Simulation summary

## SnGe$_4$Si$_7$ [Cm, No. 8]
DFT (PBE) results
remark: doubtful: the gap is so narrow that the bands may be inverted
conduction-band effective mass: 0.41 m_0

## CdSiSb2 [R3m]
DFT (LDA) results
E$_f$: 0.21 eV/atom

## Ni$_3$AgBi [P$\bar{6}$m2, No. 187], lattice parameters set to Ni$_3$InBi values
DFT (PBE) results
calculated electronic band gap: 0.00 eV

## WPI [P-6m2]
rev-vdW-DF2 results
mean atomic volume: 20.4 Å³/atom

## InBNAs [P3m1]
revTPSS results
average DOS within approximately ±0.2 eV of the Fermi level: 0.383 states/eV per atom

## HfSiO$_4$ [P2, No. 3]
BLYP results
E$_f$: -3.12 eV/atom
expt.: HfSiO4 (I41/amd): formation enthalpy = -2050 kJ/mol (powder, 298 K, drop solution calorimetry)

## MnFeNi2 [Pmmm], -3.6% uniaxial strain along [001], other dimensions held
DFT (PBE) results
average DOS within approximately ±0.2 eV of the Fermi level: 1.008 states/eV per atom
spin polarisation in the vicinity of the Fermi level: -18.17 %
largest on-site spin moment: 3.151 μ_B
energy difference ΔE with respect to the unstrained lattice: 10.15 meV/atom
σ (uniaxial, tension positive): -7.038 GPa

## RhAuPb$_4$ [I422, No. 97], -1% (001) biaxial strain
PET-OMat-S (machine-learned potential) results
energy difference ΔE with respect to the unstrained lattice: 1.422 meV/atom
mean in-plane normal stress in the tension-positive convention: -0.948 GPa

## Na3Bi2 [C2/c], -2.4% uniaxial strain along [100]
DFT (PBEsol) results
energy difference ΔE with respect to the unstrained lattice: 1.629 meV/atom
σ (uniaxial, tension positive): -0.660 GPa

## KCuAs [P6$_3$/mmc, No. 194]
DFT (LDA) results
mean atomic volume: 23.0 Å³/atom

## fluorite-type NiSi$_2$
DFT (r2SCAN) results
DOS at E$_F$: 0.270 states/eV per atom
Fermi-surface average of v$_F$: 6.674 10⁵ m/s

## Ag$_5$CuSn$_2$ [Pm, No. 6]
DFT (PBE) results
remark: doubtful: it includes the strain energy of another functional's geometry
E$_f$: 0.03 eV/atom

## ScBi [Fm$\bar{3}$m, No. 225], P = 16 GPa
DFT (r2SCAN) results
mean atomic volume: 22.8 Å³/atom

## hexagonal LiO, uniaxial [11$\bar{2}$0] strain of +1%, laterally clamped
DFT (PBEsol) results
calculated lowest direct bandgap: 2.133 eV
expt.: unstrained LiO (P63/mmc): optical gap = 3.0 eV (powder, 295 K, UV/Vis diffuse reflectance)

## GeSi$_2$C$_3$ [P6$_3$mc, No. 186], lattice parameters set to TiSi$_2$C$_3$ values
GLLB-SC results
conduction-band effective mass: 0.48 m_0

## zinc blende ZnS, +1.5% (110) biaxial strain
PBEsol+D3(BJ) results
energy difference ΔE with respect to the unstrained lattice: 4.074 meV/atom
mean in-plane normal stress in the tension-positive convention: 2.126 GPa

## D024 HfPd3 [P63/mmc]
DFT (r2SCAN) results
mean atomic volume: 15.8 Å³/atom
expt.: volume = 15.57 Å³/atom (diffraction)

## Mg$_6$SeTe$_5$ [Cm, No. 8]
HSEsol results
calculated lowest direct bandgap: 2.987 eV

## Sr$_3$ZrHf$_2$O$_9$ [P4/mmm, No. 123], -2.25% biaxial strain parallel to (110), zero out-of-plane strain
DFT (r2SCAN) results
energy difference ΔE with respect to the unstrained lattice: 20.20 meV/atom
mean in-plane normal stress in the tension-positive convention: -10.54 GPa

## PdNi$_3$ [C2/m, No. 12], uniaxially strained by +0.8% along [001]
DFT (PBE) results
net spin moment: 0.59 μ_B/atom
expt.: unstrained Ni0.75Pd0.25 (alloy, Fm-3m): saturation moment per atom = 0.59 μB

## alpha-LiAlO$_2$
DFT (r2SCAN) results
static dielectric constant: 11.0

## ZnSiO$_3$ [C2/m, No. 12], uniaxially strained by +2% along [010]
DFT (PBE) results
mean atomic volume: 10.0 Å³/atom
expt.: unstrained ZnSiO3 (C2/c): volume = 11.05 Å³/atom (diffraction)

## wurtzite InSb, -1% (0001) biaxial strain
AM05 results
remark: without LO-TO splitting
highest optical phonon frequency at Γ: 182 1/cm
expt.: unstrained InSb (zincblende, F-43m): highest zone-centre phonon = 179.6 cm⁻¹ (300 K, polarized micro-Raman)

## Pb$_2$HfSnO$_6$ [P4/mmm, No. 123], P = 10 GPa
DFT (r2SCAN) results
mean atomic volume: 13.1 Å³/atom

## GeSb$_2$S$_2$Te$_2$ [R3m, No. 160], +2% (0001) biaxial strain
hybrid DFT (HSE06) results
calculated electronic band gap: 0.82 eV

## HfZrTiN$_3$ [P3m1, No. 156], uniaxially strained by -2% along [0001]
PET-MAD-S 1.6 (machine-learned potential) results
mean atomic volume: 11.1 Å³/atom

## AlSb [F-43m]
MACE-MPA-0+D3(BJ) (machine-learned potential) results
bulk modulus: 62 GPa
expt.: bulk modulus = 59.3 GPa (sphalerite, 300 K, from elastic constants, ultrasonic wave propagation)

## Cd$_3$Cr$_4$O$_6$F$_6$ [I$\bar{4}$3m, No. 217]
PBE+U results
E$_f$: -1.94 eV/atom

## K2ZnHgBr6 [#123], P = 4.5 GPa
DFT (PBEsol) results
mean atomic volume: 27.5 Å³/atom

## CsAlSeTe [Fmmm, No. 69], uniaxially strained by +1.5% along [010]
DFT (PBE) results
remark: doubtful
directional harmonic mean hole mass ⟨1/m$_h$*⟩⁻¹: 0.610 m_0

## K$_2$Hg$_3$Si$_2$S$_8$ [C2, No. 5], lattice parameters set to K$_2$Hg$_3$Ge$_2$S$_8$ values
r2SCAN+D3(BJ) results
conduction-band effective mass: 0.44 m_0

## Cd$_3$GeS$_4$ [R3m, No. 160]
DFT (PBEsol) results
average DOS within approximately ±0.2 eV of the Fermi level: 0.105 states/eV per atom